| Crystal | Space group | Case | Theory | Remark | Result | lab value |
|---|---|---|---|---|---|---|
| Li2TaNbO6 | R-3 | +1.5% uniaxial strain along [1-100] | PBE | doubtful | hole mass (harmonic mean over directions) 1.884 m_e | - |
| AlInN₂ | No. 31 | - | PBE+D3(BJ) | - | hole mass (harmonic mean over directions) 0.416 m_e | - |
| rock-salt barium selenide | No. 225 | at 1.5 gigapascals | PBEsol | - | hole mass (harmonic mean over directions) 0.450 m_e; melting point 2342 K | BaSe (Fm-3m) at ambient pressure: melting point = 2053 K |
| GeSi₂N₄ | No. 6 | +1.6% biaxial strain parallel to (001) | PBE | - | hole mass (harmonic mean over directions) 1.138 m_e; energy relative to the unstrained cell 6.902 meV/atom; mean in-plane stress, positive in tension 6.165 GPa | - |
| AlGa₃In₂N₆ | No. 6 | - | mBJ | doubtful | hole mass (harmonic mean over directions) 0.576 m_e | - |
| Ti₂PbSrO₆ | No. 123 | (001)-plane biaxial strain: -3%, cell clamped out of plane | LDA | - | hole mass (harmonic mean over directions) 0.729 m_e | - |
| calcium sulfate | No. 216 | - | PBE | doubtful | hole mass (harmonic mean over directions) 4.103 m_e | - |
| trigonal selenium | - | [0001] axis strained uniaxially by -2% | optB88-vdW | - | hole mass (harmonic mean over directions) 0.292 m_e; energy relative to the unstrained cell 1.854 meV/atom; uniaxial stress, positive in tension -1.122 GPa | unstrained Se (trigonal, P3121): hole mass = 1.4 m_e (density-of-states) |